Task: estimate the r2SCAN meta-GGA result for CaAuZn2 (space group Cmcm, No. 63).
Answer: CIELAB lightness L* 90, a* coordinate in CIELAB color space -2, b* value 3 and C* 4

Experimentally, Al (Fm-3m) has a longitudinal speed of sound of 6.42 km/s (298 K), a transverse speed of sound of 3.04 km/s (approximate) and a mean speed of sound of 3.42 km/s (Debye average of CRC Handbook measured speeds). Experimentally, Al (fcc, Fm-3m) has a Debye temperature of 390 K (298 K).
Task: estimate the r2SCAN meta-GGA result for Al (space group P4132) (remark: metallic, and in good metals electrons carry most of the heat).
Answer: K/G 3.94, longitudinal wave velocity 6.30 km/s, transverse sound velocity 2.74 km/s, mean sound velocity vm 3.10 km/s, T_Debye 363 K and minimal lattice thermal conductivity (k_min) 1.0 W/(m·K)